Computed values

Task: estimate the HSE06 result for InGa5AsBi5 (P3m1) (remark: doubtful: it includes the strain energy of another functional's geometry).
Answer: formation energy per atom -0.1 eV atom⁻¹

Task: estimate the PBEsol result for Ge2N2O (Cmc21) (-2% uniaxial strain along [010]).
Answer: mean atomic volume 14 Å3/atom
In experiments on unstrained Ge2N2O (Cmc21), the volume is 13.68 Å³/atom (diffraction).

Task: estimate the PBEsol result for Zr₄SiN₅ (No. 166) (remark: doubtful).
Answer: DOS within ~0.2 eV of EF 0.364 states/eV per atom

Task: estimate the MACE-MPA-0 (machine-learned potential) result for Ti₃SnN (No. 63).
Answer: formation energy per atom -1.0 eV atom⁻¹

Q: What does HSE06 give for InFeIr₂ (No. 225)?
A: The calculated energy gap is 0.0 eV.

Task: estimate the r²SCAN result for IrCo6Pt5 (Cmmm).
Answer: calculated density 15.81 g/cm3, mean nearest-neighbour distance 2.614 Å, lattice parameter a 3.841 Å, unit-cell edge length b 11.24 Å, cell length c 7.401 Å and Pt-site bond length averaged over the 12 nearest neighbours 2.664 Å

Q: What does MACE-MPA-0 (machine-learned potential) give for Al2SSe2 (Cc) (+1% uniaxial strain along [001], other dimensions held)?
A: The E_strained − E_unstrained is 0.581 meV per atom and the stress along the uniaxial loading direction (positive for tension) is 0.749 GPa.

Q: What does vdW-DF-C09 give for C9H8BrNS (P-1) (at 0.5 GPa) (remark: doubtful: the cells may differ in a second way, such as a distortion that only some of them made, so their differences needn't come from the stated change)?
A: The calculated energy gap is 1.8 eV.

Q: What does MACE-MPA-0 (machine-learned potential) give for alpha-NbO₂ (No. 88) (+1% (001) biaxial strain, out-of-plane dimension fixed) (remark: without LO-TO splitting)?
A: The top zone-centre optical mode is 600 cm-1.

Q: What does MACE-MPA-0 (machine-learned potential) give for cubic antiperovskite Ca₃SnO?
A: The mean atomic volume is 23 Å3/atom.
Experiment gives it a volume of 22.59 Å³/atom (diffraction).

Q: What does r2SCAN-L give for MgV₃Fe₈ (No. 160) (remark: doubtful)?
A: The DOS within ~0.4 eV of EF is 1.010 states/eV per atom, the spin polarization around the Fermi energy is -0.26 % and the largest local spin magnetic moment μ_spin is 2.181 μ_B.

Q: What does HSEsol give for CsKMoOF₅ (No. 44)?
A: The largest local spin magnetic moment μ_spin is 0.899 μ_B.

Task: estimate the HSE06+D3 result for C₆H₆Ga₂F₂O₄ (No. 2).
Answer: mean atomic volume 11 Å3/atom

Task: estimate the HSE06 result for HfZr3Pb2As2 (P3m1).
Answer: DOS within ~0.2 eV of EF 0.645 states/eV per atom, elastic constant C11 98.22 GPa, elastic constant C12 119.7 GPa, elastic constant C13 93.26 GPa, elastic constant C33 135.5 GPa and elastic constant C44 90.69 GPa

Q: What does MACE-MPA-0 (machine-learned potential) give for Nb₄TiC₄ (No. 87)?
A: The mean atomic volume is 12 Å3/atom.

Q: What does MACE-MPA-0 (machine-learned potential) give for Ti₅Mo₄Ru (No. 123) (remark: without LO-TO splitting)?
A: The top zone-centre optical mode is 286 cm-1.

Task: estimate the PBEsol result for PdSiSe₃ (No. 12).
Answer: calculated minimum vertical band gap 1.139 eV

Q: What does r2SCAN+D3(BJ) give for C₂Cl₄N₃Bi (No. 63)?
A: The calculated energy gap is 0.0 eV.

Q: What does PET-MAD-S 1.6 (machine-learned potential) give for ordered Hg₀.₃₇₅Mg₀.₆₂₅S₀.₈₇₅Se₀.₁₂₅ (No. 156)?
A: The formation energy per atom is -1.1 eV atom⁻¹.

Task: estimate the r²SCAN result for ordered Cd₀.₇₅Zn₀.₂₅Te (No. 160).
Answer: mean atomic volume 34 Å3/atom

Task: estimate the r²SCAN result for chalcopyrite AgGaSe₂ (No. 122) (sheared by +0.75% between the [110] and [001] axes).
Answer: hole eff. mass (directional harmonic avg.) 0.245 m₀, E_strained − E_unstrained 0.090 meV per atom and tangential stress 0.163 GPa

Task: estimate the GLLB-SC result for SeS (No. 1) (remark: doubtful).
Answer: electron band mass 1.20 m₀

Task: estimate the rev-vdW-DF2 result for BiHBrI (No. 156).
Answer: formation energy per atom -0.4 eV atom⁻¹

Q: What does r²SCAN give for Hf₂Co₂Zn (No. 71) (remark: doubtful: two programs disagree under PBEsol)?
A: The optical constant n at 589 nm is 3.492, the extinction coefficient at 589 nm is 3.504 and the extinction coefficient at 193 nm is 2.200.